1. TaNb₂VN₄ (space group R3m): PET-MAD-S 1.6 (machine-learned potential) volume 10 Å³ per atom
2. Ag5CuSn2 (space group Pm), +1.5% uniaxial strain along [100]: SevenNet-0 (machine-learned potential) volume 19 Å³ per atom
3. NbTiMoN₃ (space group Amm2), -0.8% equibiaxial strain in (001): PET-OMat-S (machine-learned potential) volume 10 Å³ per atom
4. Co₂CuAl₃ (space group C2/m): PET-OMat-S (machine-learned potential) volume 13 Å³ per atom
5. CsCl-type PtMn: WC (remark: not the ground state) volume 15 Å³ per atom; vs expt.: PtMn (P4/mmm): volume 13.79 Å³/atom (diffraction)
6. zinc-blende CdS (space group F-43m), -0.75% uniaxial strain along [111]: DFT (PBE) volume 26 Å³ per atom; vs expt.: unstrained CdS (F-43m): volume 24.81 Å³/atom (diffraction)
7. KIn₂CP (space group P4mm): TPSS volume 26 Å³ per atom
8. Ga8Se5S3 (space group Cm), -2.4% biaxial strain in the (100) plane: SevenNet-l3i5+D3(BJ) (machine-learned potential) volume 23 Å³ per atom
9. HfSi4CGe4 (space group R3m), at 2.5 GPa: DFT (PBEsol) volume 18 Å³ per atom
10. S (space group Pm-3m): CHGNet 0.3.0 (machine-learned potential) volume 17 Å³ per atom; vs expt.: S (Fddd): volume 25.76 Å³/atom (298 K, diffraction)
11. 1T-NbSe2 (space group P-3m1), -3% biaxial strain in the (0001) plane: optB88-vdW volume 21 Å³ per atom; vs expt.: unstrained NbSe2 (P-6m2): volume 21.56 Å³/atom (diffraction)
12. KLiTa₂O₆ (space group R3): MACE-MPA-0 (machine-learned potential) volume 13 Å³ per atom
13. Li₂Sb₂O₃Te₃ (space group R3): PET-OMat-S (machine-learned potential) volume 22 Å³ per atom
14. CaAl2HfO6 (space group R32), at 9 GPa: DFT (PBEsol) volume 9 Å³ per atom
15. HgZnGa₄S₈ (space group C2), pressurized to 3 GPa: DFT (PBE) volume 21 Å³ per atom
16. Zr₃GeO₈ (space group I4̄2m), -1% axial strain in the [110] direction: DFT (PBE) volume 11 Å³ per atom; vs expt.: unstrained Zr3GeO8 (I-42m): volume 10.91 Å³/atom (diffraction)
17. Ga₂SeS (space group P6̄m2), -2.4% equibiaxial strain in (0001): DFT (LDA) volume 21 Å³ per atom
18. Li₂SrGa₂ (space group I4/mmm), +2% equibiaxial strain in (001): SCAN volume 23 Å³ per atom
19. Ge2As2Te5 (space group P3m1), P3m1 order with 29% unlike pairs: rev-vdW-DF2 volume 28 Å³ per atom
20. Ge₂C (space group P3m1), pressurized to 4 GPa: MACE-MPA-0 (machine-learned potential) volume 15 Å³ per atom
21. WSnSi (space group Cm): DFT (r2SCAN) volume 17 Å³ per atom
22. cubic perovskite SrFeO3 (space group Pm-3m), spins alternating (110) planes: DFT (PBEsol) volume 11 Å³ per atom
23. MnCo₃Ni (space group R3m), pressurized to 2 GPa: MEAM (force field) volume 11 Å³ per atom
24. Ga₃Al₂As₂Sb₃ (space group Imm2): PET-MAD-S 1.6+D3(BJ) (machine-learned potential) volume 26 Å³ per atom